Calculated properties

When LuYVMnC3 in No. 8 is calculated with r2SCAN, the net magnetic moment is 0.0 μB/atom. We ran r2SCAN on Ni7Fe10O24 in No. 2 and found that its formation energy is -1.5 eV/atom. We ran r2SCAN on Ga7C in No. 12 and found that its density is 5.60 g/cm³, its energy above competing phases is 37 meV/atom, its cohesive energy is 3.40 eV/atom and its states at Fermi level is 0.17 per eV per atom. When Co2Ni in Fd-3m is calculated with r2SCAN, the bulk modulus is 194 GPa. We ran r²SCAN+U on MgV2O4 in I41/a and found that its density is 4.22 g/cm³. Experimentally, MgV2O4 (magnesiocoulsonite, spinel, Fd-3m) has a density of 4.31 g/cm³ (natural mineral). We ran r²SCAN+U on YMnO2(BO3) in No. 19 and found that its density is 4.65 g/cm³ and its energy above competing phases is 57 meV/atom. We ran r²SCAN+rVV10 on BaCrAs in P4/nmm and found that its bulk modulus is 43 GPa. We ran HSE06 on CoBr2 (cobaltous bromide) in No. 58 and found that its calculated least direct gap is 3.43 eV. In experiments on CoBr2 (P-3m1), the band gap is 3.0 eV (film, 1 layer, scanning tunnelling spectroscopy). We ran r2SCAN on the (110) surface of Fe3PtN in Pm-3m and found that its work function is 3.8 eV. When K4BN2Cl in No. 65 is calculated with r2SCAN, the formation energy is -0.9 eV/atom. When a (010)-oriented surface of ScFe4Si2 in No. 58 is calculated with r2SCAN, the surface energy is 2.2 J/m2. When ZrVFe4 in No. 216 is calculated with r2SCAN, the shear modulus is 69 GPa and the Young's modulus is 179 GPa.